Within PET-OMat-S (machine-learned potential), alpha-Ga2O3 (R-3c) (remark: without LO-TO splitting) is found to have a highest phonon wavenumber at q = 0 (without LO–TO splitting) of 643 cm⁻¹. In experiments on Ga2O3 (corundum, R-3c), the highest zone-centre phonon is 686.7 cm⁻¹ (film, Raman scattering).
the zirconium titanium silicide ZrTiSi4 (Pmmn) was studied in DFT (PBE), where its V/N equals 15.6 Å³ per atom.
Within MACE-MPA-0+D3(BJ) (machine-learned potential), AlB7N8 (Imm2) (under 3 GPa pressure) is found to have a V/N of 9.1 Å³ per atom.
Within SevenNet-l3i5 (machine-learned potential), the sodium yttrium lead oxide NaYPb2O6 (P4/mmm) is found to have a single-crystal elastic constant C44 of 29.96 GPa, a ν (Hill average) of 0.331, a polycrystalline P-wave velocity of 4.991 km/s, a vt (polycrystal) of 2.506 km/s and an elastic Debye temperature θD of 339.4 K.
the magnesium cadmium telluride MgCdTe2 (Cm) was studied in DFT (PBE), where its static εr equals 9.7.
the potassium europium platinum arsenide KEuPt2As2 (P-3m1) was studied in PET-OMat-S (machine-learned potential) (remark: without LO-TO splitting), where its highest phonon wavenumber at q = 0 (without LO–TO splitting) equals 211 cm⁻¹.
the zirconium iron germanide Zr2Fe3Ge (P63/mmc) (+3% [0001] uniaxial strain) was studied in WC, where its density of electronic states g(E) within roughly 0.4 eV on either side of the Fermi level equals 0.658 states/eV per atom, its spin polarization near the Fermi level equals -5.74 % and its largest local spin magnetic moment μ_spin equals 1.745 μ_B.
Within DFT (PBEsol), Cd2AsBr (P3m1) is found to have a heat of formation of -0.31 eV atom⁻¹.
W8CoNiSi2 (P422) (-3% biaxial strain in the (001) plane) was studied in DFT (PBEsol), where its perpendicular strain ε⊥ along the (001) normal equals 2.606 %.
Within PET-OMAD-S+D3(BJ) (machine-learned potential), In2SeS (P-6m2) is found to have an isotropic shear modulus μ (Hill approximation) of 18.14 GPa, a Young's modulus (Voigt–Reuss–Hill average) of 46.96 GPa, a single-crystal elastic constant C11 of 73.53 GPa, a single-crystal elastic constant C12 of 30.90 GPa, a single-crystal elastic constant C13 of 19.45 GPa and a single-crystal elastic constant C33 of 60.06 GPa.
GaAl3N4 (P-4m2) (-3.6% biaxial strain in the (110) plane, other dimensions held) was studied in DFT (PBEsol) (remark: without LO-TO splitting), where its highest phonon wavenumber at q = 0 (without LO–TO splitting) equals 871 cm⁻¹.
Within r2SCAN meta-GGA, In2GaAl2Sb5 (Cm) (-3% biaxial strain in the (001) plane) is found to have a CBM effective mass of 0.15 m_e.
Within DFT-LDA, D022 tantalum trialuminide is found to have a single-crystal elastic constant C13 of 60.11 GPa, a single-crystal elastic constant C33 of 305.4 GPa, a single-crystal elastic constant C44 of 115.8 GPa, a ν (Hill average) of 0.184, a polycrystalline P-wave velocity of 6.474 km/s and a vt (polycrystal) of 4.027 km/s.
Within revPBE, ZrWSn2Se4S4 (C2/m) ((100) biaxial strain, ε = +1.5%) (remark: doubtful: the average over energy may be far from the value at the Fermi level itself, and can even change the other way) is found to have a density of electronic states g(E) within roughly 0.4 eV on either side of the Fermi level of 0.466 states/eV per atom.
Within DFT (PBE), Mo2CoNiP2 (P-62m) (-1% biaxial strain in the (0001) plane) is found to have a length of lattice vector a of 5.750 angstrom, a unit cell dimension c of 7.631 angstrom, a theoretical density of 8.469 g/cm3, an average nearest-neighbor distance ⟨dNN⟩ of 2.267 angstrom, a minimum distance from P to its nearest neighbors of 2.172 angstrom and a largest P–ligand distance in the first coordination shell of 2.438 angstrom.
Within RPBE, CoGeTe2 (C2/m) is found to have a V/N of 23.0 Å³ per atom.
CsPbI2Br (Pmmm) (started as P21/m) was studied in DFT (PBEsol), where its structural energy difference relative to the Pmmm form equals -0.08 meV atom⁻¹.
Within GFN1-xTB (tight binding), HfTi3O8 (P-4m2) is found to have a V/N of 10.8 Å³ per atom.
the Fe-Co compound Fe5Co3 (Im-3m) ((001) biaxial strain, ε = +1.6%) was studied in SevenNet-l3i5 (machine-learned potential), where its total energy per atom referenced to zero strain equals 0.922 meV atom⁻¹ and its avg. in-plane stress (+ = tension) equals 0.950 GPa.
Within DFT (PBE), the terbium neodymium nickel arsenide TbNdNi2As2 (P63/mmc) is found to have a length of lattice vector a of 4.101 angstrom and a unit cell dimension c of 15.74 angstrom.
Within WC, a freestanding sheet of zinc iodide is found to have a computed band gap Eg of 2.72 eV.
the copper zinc oxide CuZnO2 (P-6m2) was studied in PBE+U (remark: doubtful), where its net magnetization equals 0.00 Bohr magnetons per atom.
Within DFT (PBE), cobalt(II) oxide (P63/mmc) (same cell size and shape as FeO) is found to have a density of electronic states g(E) within roughly 0.2 eV on either side of the Fermi level of 1.198 states/eV per atom, an average band velocity magnitude at EF of 1.536 10⁵ m/s and a largest local spin magnetic moment μ_spin of 2.337 μ_B. When unstrained CoO (rock salt, Fm-3m) is measured, the ordered moment is 3.7 μB (for Co).
cubic GeTiO3 was studied in LAK, where its ν (Hill average) equals 0.291, its polycrystalline P-wave velocity equals 8.081 km/s, its vt (polycrystal) equals 4.387 km/s and its elastic Debye temperature θD equals 638.8 K.